## Ni2Pt3Fe5 in P4/mmm, -3% (100) biaxial strain
revPBE results
net magnetic moment μ: 1.6 Bohr magnetons per atom

## CdGeFe2O5 in P21/m
r²SCAN results
net magnetic moment μ: 0.0 Bohr magnetons per atom

## InCuFeCr in P4mm
GGA-PBE results
remark: not the ground state
net magnetic moment μ: 1.3 Bohr magnetons per atom

## Ni5PtMn2 in Pmmm
GGA-PBE results
net magnetic moment μ: 1.2 Bohr magnetons per atom

## CoFeB2 in Pmc21
vdW-DF-C09 results
net magnetic moment μ: 0.3 Bohr magnetons per atom

## Cu3Au-type Ni3Mn, -1.5% (001) biaxial strain
DFT-LDA results
net magnetic moment μ: 1.2 Bohr magnetons per atom
experiment: unstrained Ni3Mn (Cu3Au type (L1_2), Pm-3m): saturation moment per atom = 1.02 μB

## Dy2IrNi in Fm-3m
r²SCAN results
net magnetic moment μ: 2.4 Bohr magnetons per atom

## MoCoNi2 in F-43m
GGA-PBE results
net magnetic moment μ: 0.2 Bohr magnetons per atom

## VTiHf2O8 in Pm, +1.5% (010) biaxial strain
GGA-PBEsol results
net magnetic moment μ: 0.1 Bohr magnetons per atom

## Al2CoIr in P4/mmm, +2.4% strain applied along the [001] axis
GGA-PBE results
net magnetic moment μ: 0.1 Bohr magnetons per atom

## ReTiSe4 in P-6m2, cell parameters taken from WReSe4
PBE+D3(BJ) results
net magnetic moment μ: 0.1 Bohr magnetons per atom

## NiBa3P2O in P4/mmm
DFT-LDA results
net magnetic moment μ: 0.0 Bohr magnetons per atom

## Ni4Pt2Fe in R-3m
GGA-PBEsol results
net magnetic moment μ: 0.9 Bohr magnetons per atom

## Fe2CoNi in P2/m, +1% uniaxial strain along [010]
GGA-PBEsol results
net magnetic moment μ: 1.9 Bohr magnetons per atom

## cubic RuSrO3
AM05 results
net magnetic moment μ: 0.2 Bohr magnetons per atom
experiment: RuSrO3 (orthorhombic): saturation moment per atom = 0.28 μB (low temperature)

## AuNi3 in Fm-3m
r²SCAN+rVV10 results
net magnetic moment μ: 0.5 Bohr magnetons per atom
experiment: Ni0.75Au0.25 (alloy, Fm-3m): saturation moment per atom = 0.32 μB (quenched solid solution, from saturation magnetisation extrapolated to 0 K)

## Co6Cu in Cmcm
DFT-LDA results
net magnetic moment μ: 1.3 Bohr magnetons per atom

## Co3Mn in P4/mmm, +1% (001) biaxial strain
r²SCAN+rVV10 results
net magnetic moment μ: 2.2 Bohr magnetons per atom
experiment: unstrained Co0.75Mn0.25 (alloy, Fm-3m): saturation moment per atom = 0.5 μB (magnetisation)

## Co3LiO6 in C2/m, +2% (001) biaxial strain
r²SCAN results
net magnetic moment μ: 0.2 Bohr magnetons per atom

## CrRb2CsF7 in P4/mbm
PBE+U results
net magnetic moment μ: 0.2 Bohr magnetons per atom

## SbCrO3 in P4mm
DFT-LDA results
net magnetic moment μ: 0.0 Bohr magnetons per atom

## TiNbBr6 in Fm-3m, at 1 GPa
rVV10 results
net magnetic moment μ: 0.0 Bohr magnetons per atom

## NiFe in R-3m, cell parameters taken from FePd
DFT-LDA results
net magnetic moment μ: 1.8 Bohr magnetons per atom
experiment: unstrained Fe0.5Ni0.5 (alloy, Fm-3m): saturation moment per atom = 1.69 μB (experimental value quoted from Swartzendruber et al.)

## VTi3O6 in R3
GGA-PBEsol results
net magnetic moment μ: 0.1 Bohr magnetons per atom

## VWNb2O8 in Cmm2
HSEsol results
net magnetic moment μ: 0.2 Bohr magnetons per atom

## NiRb3O3 in P21/c
PBE+U results
net magnetic moment μ: 0.0 Bohr magnetons per atom

## Ag2Tl3MnF9 in Pmc21
PBE+U results
net magnetic moment μ: 0.2 Bohr magnetons per atom

## VRh2Sn in I4/mmm
DFT-LDA results
net magnetic moment μ: 0.3 Bohr magnetons per atom

## SnCoCuAg in F-43m, under an applied pressure of 10 GPa
GGA-PBEsol results
remark: doubtful
net magnetic moment μ: 0.0 Bohr magnetons per atom

## PbLaFeTiO6 in F-43m
r²SCAN results
net magnetic moment μ: 0.5 Bohr magnetons per atom

## NiCu in Pm-3m
GGA-PBE results
net magnetic moment μ: 0.0 Bohr magnetons per atom

## Co6WNb in P-6m2
r²SCAN results
remark: doubtful
net magnetic moment μ: 0.4 Bohr magnetons per atom